Simulation summary

Crystal & Space group & System & Method & Remark & Result & expt. \\
\hline
Ni$_5$Tl & Cmmm & - & DFT-r2SCAN & - & ΔE$_f$ 0.20 eV atom⁻¹ & - \\
alpha-SnTe & - & - & DFT-HSE06 & - & volume 32.8 A^3/atom & SnTe (Fm-3m): volume 31.45 Å³/atom (diffraction) \\
1T-PdSe$_2$ & - & uniaxial [0001] strain of +1% & DFT (LDA) & - & softest optical mode frequency at q = 0 (negative if unstable) 118.3 cm⁻¹ & - \\
ZrRh2Li & P4/mmm & - & HSE12 & - & DOS near E$_F$ (about ±0.2 eV) 0.325 states/eV per atom; mean carrier speed at the Fermi energy 7.049 10⁵ m/s & - \\
Al$_2$PAs & P3m1 & - & DFT-HSE06 & - & volume 21.7 A^3/atom & - \\
Ga$_8$P$_3$As$_4$Sb & Pm & - & DFT-r2SCAN & - & ΔE$_f$ -0.42 eV atom⁻¹ & - \\
Y2CuAu & Fm-3m & on the lattice of Y2CuGa & DFT-HSE06 & without LO-TO splitting & highest Γ-point phonon frequency 165 cm⁻¹ & - \\
CsK$_3$H$_4$ & I4/mmm & biaxial ε$_∥$ = +1.6%, (001) plane & DFT-PBEsol & - & E(ε) − E(0) 1.185 meV/atom; mean in-plane stress (negative in compression) 0.464 GPa & - \\
Pd$_3$NaAg$_2$O$_6$ & P2/m & - & DFT-PBEsol & - & bulk modulus 113 GPa & - \\
MgCdHgSe$_3$ & Cm & - & DFT-r2SCAN & - & volume 28.2 A^3/atom & - \\
NiIn6 & P4/mmm & - & DFT-PBEsol & - & volume 22.8 A^3/atom & - \\
Sr$_3$CaSO$_3$ & Amm2 & - & MS-PBEl & - & ΔE$_f$ -2.47 eV atom⁻¹ & - \\
LiSe$_3$S$_5$ & P1 & - & HSE06+D3(BJ) & - & DOS near E$_F$ (about ±0.4 eV) 0.204 states/eV per atom; LiSe$_8$–LiS$_8$ mixing energy (C2/m endmembers as reference) 15.28 meV/atom & - \\
HfMo3C4 & Cmmm & - & DFT-PBEsol & - & volume 10.6 A^3/atom & - \\
NbO & Pm-3m & at 10 GPa & DFT-PBEsol & - & resistivity ρ at 300 K 12.8 micro-ohm cm & NbO (Pm-3m) at ambient pressure: resistivity 21 μΩ cm (295 K) \\
CoNi$_3$Si$_8$ & Pm-3m & uniaxial [110] strain of -2.25% & DFT-HSE06 & - & calculated energy gap 0.00 eV & - \\
Bi$_4$O$_7$ & P-1 & biaxial ε$_∥$ = -3%, (100) plane & DFT-PBEsol & doubtful & average electronic part of the relative permittivity 7.333; long-wavelength index of refraction (isotropic average) 2.708 & - \\
TaS2H & R3m & - & MS-PBEl & doubtful: it includes the strain energy of another functional's geometry & ΔE$_f$ -0.79 eV atom⁻¹ & - \\
MgZn$_3$Se$_3$Te & Amm2 & - & rMS-RPBEl & - & ΔE$_f$ -0.72 eV atom⁻¹ & - \\
Rb$_2$NaInBr$_4$ & P2/m & - & DFT-HSE06 & - & volume 37.4 A^3/atom & - \\
TiTa2Si6 & C222 & - & DFT (LDA) & doubtful: it includes the strain energy of another functional's geometry & ΔE$_f$ -0.62 eV atom⁻¹ & - \\
CdIn4P4Se & R3m & - & GW (G₀W₀@r2SCAN) & - & calculated energy gap 1.20 eV & - \\
Be$_3$Hg$_2$ZnTe$_6$ & P3m1 & - & DFT-r2SCAN & - & calculated energy gap 0.64 eV & - \\
LiFeF$_4$ & Cmmm & uniaxial [100] strain of +0.8% & DFT-r2SCAN & - & maximum zone-centre vibrational frequency of the computational cell 538.7 cm⁻¹; largest atomic spin magnetic moment 4.119 μB; E(ε) − E(0) 0.364 meV/atom; stress along the uniaxial loading direction (positive for tension) 1.334 GPa & - \\